First-principles data

## orthorhombic Na7O3(OH) (space group Cmc2_1)
HSE06 results
calculated least direct gap: 3.59 eV

## trigonal K2SbOF5 (space group P3_1)
HSE06 results
calculated least direct gap: 4.96 eV
calculated band gap with spin-orbit coupling: 4.96 eV

## monoclinic In3P3Se4S8 (space group C2)
HSE06+D3 results
calculated least direct gap: 3.15 eV

## monoclinic AsPSe3 (space group P2_1/c)
r²SCAN+D4 results
calculated least direct gap: 1.56 eV

## monoclinic Co2As2TeSe (space group P2_1)
r²SCAN+rVV10 results
calculated least direct gap: 0.79 eV

## LiMgSiS (space group R-3m)
HSE06 results
calculated least direct gap: 1.50 eV

## monoclinic Ga4O5 (space group C2/c)
HSE06 results
calculated least direct gap: 3.81 eV
density: 4.58 g/cm³

## tetragonal NaCaMg4Cr4Si5O20(AsO4) (space group I-4c2)
r²SCANh results
calculated least direct gap: 4.65 eV
calculated band gap with spin-orbit coupling: 4.56 eV
density: 3.96 g/cm³

## ZnF2 (space group Fm-3m)
HSE06 results
calculated least direct gap: 6.99 eV
measured: ZnF2 (P42/mnm): band gap = 7.0 eV

## monoclinic Cd6Zn(SH)S6Cl (space group Pm)
HSE06 results
calculated least direct gap: 2.31 eV
calculated band gap with spin-orbit coupling: 2.30 eV

## MgAlBO4 (space group P1)
r2SCAN results
calculated least direct gap: 6.08 eV

## monoclinic LiAlSnSiN4 (space group Pc)
HSE06 results
calculated least direct gap: 4.13 eV

## Pb2HfO4 (space group R-3m)
r²SCAN+U results
calculated least direct gap: 2.30 eV

## triclinic Cu2Ti5O11 (space group P-1)
HSE06 results
calculated least direct gap: 2.42 eV

## InAl2N3 (space group P61)
HSE06 results
calculated least direct gap: 3.20 eV
calculated band gap with spin-orbit coupling: 3.20 eV

## delta′-SrSiO3 (space group P2_1/c)
HSE06 results
calculated least direct gap: 6.53 eV
calculated band gap with spin-orbit coupling: 6.51 eV

## B3 BeS
HSE06 results
calculated least direct gap: 6.80 eV

## PbHf2O6 (space group P42/mnm)
HSE06 results
calculated least direct gap: 3.26 eV
calculated band gap with spin-orbit coupling: 3.29 eV

## pyrite-type GeO2
HSE06 results
calculated least direct gap: 3.19 eV
calculated band gap with spin-orbit coupling: 3.18 eV
density: 6.77 g/cm³
energy above competing phases: 249 meV/atom
measured: GeO2 (amorphous): optical gap = 5.6 eV (absorption edge, fused glass); GeO2 (phase not stated): density = 4.28 g/cm³; GeO2 (rutile, P42/mnm): band gap = 4.68 eV (10 K, optical absorption)

## CaCd(SO4)2 (space group I-4m2)
HSE06 results
calculated least direct gap: 6.04 eV

## Rb7AsS2 (space group Cmcm)
HSE06+D3 results
calculated least direct gap: 1.23 eV
calculated band gap with spin-orbit coupling: 1.21 eV
density: 3.46 g/cm³
energy above competing phases: 14 meV/atom

## orthorhombic Na3GaSiO5 (space group Pna2_1)
HSE06 results
calculated least direct gap: 5.10 eV
calculated band gap with spin-orbit coupling: 5.10 eV

## tetragonal LiBSe2 (space group P-4m2)
HSE06 results
calculated least direct gap: 2.13 eV

## SeS3 (space group P21)
HSE06 results
calculated least direct gap: 2.89 eV